At the HSE06 level, TiGeO4 [I-4m2] shows a calculated VBM–CBM gap of 4.12 eV.
At the HSE06 level, NbRe5Te8 [P1] shows a calculated VBM–CBM gap of 1.01 eV.
According to HSE06, orthorhombic SnSe [Pbca] has a calculated VBM–CBM gap of 1.43 eV. In experiments on SnSe (Pnma), the band gap is 0.91 eV (300 K, optical absorption edge).
At the HSE06 level, monoclinic CsLa2AgHgTe5 [P21/c] shows a calculated VBM–CBM gap of 1.52 eV.
At the G0W0 with spin-orbit coupling level, cubic ZrAuTl [F-43m] shows a calculated VBM–CBM gap of 0.37 eV.
At the DD-r2SCANH with spin-orbit coupling level, monoclinic Sn3W2O9 [P21/c] shows a calculated VBM–CBM gap of 4.20 eV.
According to G0W0 with spin-orbit coupling, hexagonal ordered W0.5Mo0.5N2 [P-6m2] has a calculated VBM–CBM gap of 1.32 eV.
At the r2SCAN level, LuScIr2 [Fm-3m] shows a calculated VBM–CBM gap of 0.00 eV.
At the PBE0 level, KLa3Lu2Ti2O12 [Pn-3] shows a calculated VBM–CBM gap of 5.49 eV.
According to HSE06, orthorhombic PbZnO2 [Pbca] has a calculated VBM–CBM gap of 3.13 eV.
At the DD-RSH-CAM with spin-orbit coupling level, monoclinic ZrV2O7 [C2/c] shows a calculated VBM–CBM gap of 6.55 eV. In experiments on ZrV2O7 (Pa-3), the optical gap is 2.05 eV (ceramic, 298 K, UV-vis absorption).
According to HSE06, orthorhombic Tl2In2(PO4)2(SO4) [P212121] has a calculated VBM–CBM gap of 5.74 eV.